{"compound": "rhombohedral lithium aluminum oxide (LiAlO2)", "space_group": "No. 166", "method": "r2SCAN", "electron band mass [m_e]": 0.49}
{"compound": "Hf8Mo4CN3", "space_group": "P-3m1", "method": "PET-OMAD-S (machine-learned potential)", "formation energy from the elements [eV/atom]": -0.67}
{"compound": "orthorhombic Nb2AsP", "space_group": "No. 44", "system": "+2% uniaxial strain along [001]", "method": "PBE", "calculated band-gap energy [eV]": 0.00}
{"compound": "hexagonal aluminum diboride (AlB2)", "space_group": "No. 191", "system": "+0.75% biaxial strain in the (10-10) plane", "method": "rSCAN", "calculated band-gap energy [eV]": 0.00}
{"compound": "CaPt2Al9", "space_group": "P6/mmm", "system": "+1% biaxial strain in the (0001) plane", "method": "PBE", "cell volume per atom [Å³/atom]": 19.3}
{"compound": "ZrHfSe2Te2", "system": "ultrathin sheet, +1.5% biaxial strain in its plane", "method": "PBE", "work function Φ [eV]": 4.76}
{"compound": "tetragonal Ni2Pt5CoFe2", "space_group": "No. 99", "method": "PET-OMat-S (machine-learned potential)", "formation energy from the elements [eV/atom]": -0.16}
{"compound": "rock-salt potassium chloride", "method": "r2SCAN", "melting point [K]": 956.0, "VRH Poisson's ratio": 0.269, "polycrystalline longitudinal sound velocity [km s⁻¹]": 4.085, "transverse elastic wave velocity in the polycrystal [km s⁻¹]": 2.297, "Θ_D (elastic) [K]": 242.0, "experimental value": "melting point = 1045 K (cubic), Poisson's ratio = 0.27 (sylvite), longitudinal speed of sound = 3.93 km/s (from the elastic moduli and density), transverse speed of sound = 2.18 km/s (sylvite, isotropic polycrystal average), Debye temperature = 230 K (low-temperature value)"}
{"compound": "orthorhombic LiC", "space_group": "No. 71", "system": "-2.25% biaxial strain in the (100) plane", "method": "PBE", "calculated band-gap energy [eV]": 3.32}
{"compound": "TaNbP2", "space_group": "Imm2", "method": "PW91", "VRH shear modulus G [GPa]": 111.1, "VRH Young's modulus [GPa]": 280.4, "VRH Poisson's ratio": 0.262, "polycrystalline longitudinal sound velocity [km s⁻¹]": 6.297, "transverse elastic wave velocity in the polycrystal [km s⁻¹]": 3.576, "Θ_D (elastic) [K]": 469.3}
{"compound": "monoclinic SnGe3O8", "space_group": "No. 3", "system": "+2% uniaxial strain along [001], other dimensions held", "method": "PBEsol+D3(BJ)", "calculated band-gap energy [eV]": 1.28}
{"compound": "bütschliite CaK2C2O6", "method": "LDA", "cell volume per atom [Å³/atom]": 12.7, "experimental value": "volume = 13.76 Å³/atom (diffraction)"}
{"compound": "HfZrS4", "space_group": "Pmmn", "method": "HSE06@PBE", "calculated band-gap energy [eV]": 1.73}
{"compound": "monoclinic ZrHf3O8", "space_group": "No. 15", "method": "HSE03", "remark": "doubtful: it includes the strain energy of another functional's geometry", "relative energy E_rel (reference: P-4m2 ordering) [meV atom⁻¹]": 0.623}
{"compound": "Mn2ZnAl", "space_group": "P4/mmm", "system": "+0.75% shear strain between [110] and [001]", "method": "LDA", "calculated band-gap energy [eV]": 0.00}
{"compound": "monoclinic Ti2CN", "space_group": "No. 12", "system": "R-3m order", "method": "PBE", "remark": "doubtful: it includes the strain energy of another functional's geometry", "relative energy E_rel (reference: C2/m ordering) [meV atom⁻¹]": 1.234}
{"compound": "rutile vanadium dioxide", "space_group": "No. 136", "method": "PET-OMat-S (machine-learned potential)", "remark": "doubtful: it relaxed to a cell whose proportions differ from the given one's by over 8%; without LO-TO splitting", "highest phonon wavenumber at q = 0 (without LO–TO splitting) [cm⁻¹]": 765, "experimental value": "VO2 (low-temperature phase, P21/c): highest zone-centre phonon = 710 cm⁻¹ (infrared-active, E perpendicular to a_m, infrared spectroscopy)"}
{"compound": "tetragonal hafnia (HfO2)", "space_group": "No. 137", "system": "+1.5% shear strain between [100] and [001]", "method": "PBE", "lowest optical phonon frequency at Γ (imaginary shown as negative) [cm⁻¹]": 44.59}
{"compound": "dyscrasite (Ag3Sb)", "space_group": "No. 25", "method": "PBEsol", "density of electronic states g(E) within roughly 0.2 eV on either side of the Fermi level [states/eV per atom]": 0.275, "mean Fermi speed [10⁵ m/s]": 9.295}
{"compound": "hexagonal CoMoSi", "space_group": "No. 189", "method": "PBE", "cell volume per atom [Å³/atom]": 12.7}
{"compound": "P5I2", "space_group": "R-3m", "method": "PBE+D3(BJ)", "calculated band-gap energy [eV]": 0.00}
{"compound": "trigonal Ga4TeSe3", "space_group": "No. 156", "system": "-0.75% uniaxial strain along [1-100]", "method": "PBE+D4", "hole effective mass (harmonic mean over directions) [m_e]": 0.152}
{"compound": "nickel orthosilicate spinel", "system": "spins alternating (001) planes", "method": "PBE+U", "remark": "doubtful: it includes the strain energy of another functional's geometry", "relative energy E_rel (FM-initialized state taken as zero) [meV per Ni atom]": 6.66}
{"compound": "Ni7Ru", "space_group": "Fm-3m", "method": "AM05", "remark": "doubtful", "density of electronic states g(E) within roughly 0.2 eV on either side of the Fermi level [states/eV per atom]": 1.813}